First-principles data

Q: What does derived from AMSET without the carriers' screening of phonons (r2SCAN's bands fitted to HSE06's, with spin-orbit coupling), and from the phonons' Boltzmann equation (r2SCAN+rVV10) give for AlSe (P6<sub>3</sub>/mmc, hexagonal)?
A: The dimensionless figure of merit at 600 K, optimized over hole concentration, with the phonon thermal conductivity scaled from 300 K is 0.041.

Task: estimate the r²SCAN result for a CaPb<sub>2</sub>RuO<sub>6</sub>(1 1 1) slab (P2<sub>1</sub>/c, monoclinic) (remark: perhaps lowered by a distortion).
Answer: specific surface energy 0.70 J m-2

Task: estimate the HSE06+D3 result for ilmenite TiSnO<sub>3</sub>.
Answer: calculated E<sub>gap</sub> 1.72 eV
In the lab, it shows a band gap of 1.82 eV (powder, diffuse reflectance).

Task: estimate the Boltzmann equation in PET-MAD, on a structure that the potential relaxed and DFT didn't result for ZnGa<sub>2</sub>Te<sub>4</sub> (I-4, tetragonal) (temperature: 300).
Answer: fractional contribution of the wave-like channel to κ<sub>ph</sub> at room temperature from the BTE using a machine-learning potential (MLP) 0.67 %, four-phonon scattering fraction for heat-carrying phonons at room temperature (BTE, MLIP) 7.5 %, MLIP-BTE mean free path Λ<sub>50</sub> at 50% thermal conductivity accumulation at room temperature 99.2 nm, aa component of the lattice thermal conductivity tensor at room temperature (phonon Boltzmann equation, ML interatomic potential) 5.79 W/m·K, MLIP-based phonon thermal conductivity in the b direction at room temperature from Boltzmann transport theory 5.79 W/m·K and c-axis κ<sub>lat</sub> at room temperature from Boltzmann transport with a machine-learned force field 6.80 W/m·K

Q: What does HSE06 give for Bi6ZrO12 (P1)?
A: The calculated lowest direct bandgap is 2.61 eV, the mass per unit volume is 8.94 g cm⁻³ and the energy above the convex hull of competing phases is 57 meV/atom.

Task: estimate the r2SCAN+U result for Ca2MnTiO6 (P21/c).
Answer: average volume per atom 10.8 Å^3/atom

Task: estimate the HSE06+D3 result for CaSn2O3 (Pnma).
Answer: magnetic moment per atom 0.00 μ_B/atom

Q: What does r²SCAN give for ScNb<sub>3</sub>O<sub>9</sub> (P2<sub>1</sub>/m, monoclinic)?
A: The elastic shear modulus is 57 GPa and the E is 152 GPa.

Task: estimate the r²SCAN result for a Na<sub>3</sub>Ag<sub>3</sub>Ga<sub>8</sub>(0 1 0) slab (Immm, orthorhombic).
Answer: specific surface energy 0.67 J m-2

Q: What does r²SCAN give for a BaAuSn<sub>3</sub>(1 1 0) slab (I4mm, tetragonal)?
A: The specific surface energy is 0.57 J m-2.

Q: What does r²SCAN give for Hf6Os7Al16 (Fm-3m)?
A: The mass per unit volume is 10.21 g cm⁻³, the energy above the convex hull of competing phases is 45 meV/atom, the crystal binding energy relative to isolated atoms is 5.85 eV/atom and the N(E<sub>F</sub>) is 0.53 per eV per atom.

Task: estimate the r²SCAN result for hexagonal Laves phase HfFe<sub>2</sub>.
Answer: formation energy -0.25 eV/atom

Q: What does r2SCAN+rVV10 give for BaHfN<sub>2</sub> (P4/nmm, tetragonal)?
A: The mass per unit volume is 8.04 g cm⁻³, the energy above the convex hull of competing phases is -111 meV/atom and the crystal binding energy relative to isolated atoms is 6.28 eV/atom.

Q: What does HSE06 give for corundum-type Mg4Ta2O9 (P-3c1)?
A: The average volume per atom is 10.8 Å^3/atom.
Experiment gives it a volume of 10.82 Å³/atom (diffraction).

Q: What does r²SCAN give for a Sc<sub>6</sub>Ni<sub>2</sub>Cd(1 0 1) slab (Immm, orthorhombic) (non-spin-polarized)?
A: The vacuum work function is 3.65 eV.

Q: What does r²SCAN give for an YPd<sub>3</sub>Se<sub>4</sub>(3 1 0) slab (Pm-3n, cubic)?
A: The specific surface energy is 0.66 J m-2.

Task: estimate the r²SCAN result for ZnAlON (Pna2<sub>1</sub>, orthorhombic) (temperature: 300).
Answer: lattice contribution to the c-axis thermal conductivity at room temperature from Boltzmann transport theory at the r2SCAN level 20.00 W/m·K

Task: estimate the r²SCAN result for a Ni<sub>3</sub>Pd<sub>4</sub>(1 1 1) slab (C2/m, monoclinic).
Answer: specific surface energy 1.77 J m-2

Q: What does r2SCAN+rVV10 give for CuZn<sub>2</sub>AlSe<sub>4</sub> (I-42m, tetragonal)?
A: The compression modulus is 71 GPa.

Q: What does HSE06 give for Mg4ZrN4 (P-1)?
A: The calculated lowest direct bandgap is 2.55 eV.

Task: estimate the HSE06 result for Cu<sub>2</sub>CdSiSe<sub>2</sub>S<sub>2</sub> (C2, monoclinic).
Answer: calculated lowest direct bandgap 1.89 eV, calculated band gap including spin-orbit coupling 1.86 eV, mass per unit volume 4.84 g cm⁻³ and energy above the convex hull of competing phases 7 meV/atom

Task: estimate the HSE06 result for HgF (I4/mmm).
Answer: calculated lowest direct bandgap 3.67 eV

Task: estimate the r²SCAN result for a Sc<sub>2</sub>V<sub>3</sub>Si<sub>4</sub>(0 0 1) slab (P2<sub>1</sub>/c, monoclinic).
Answer: vacuum work function 3.75 eV

Q: What does LDA give for HfMoSb<sub>4</sub> (Cm, monoclinic)?
A: The compression modulus is 107 GPa.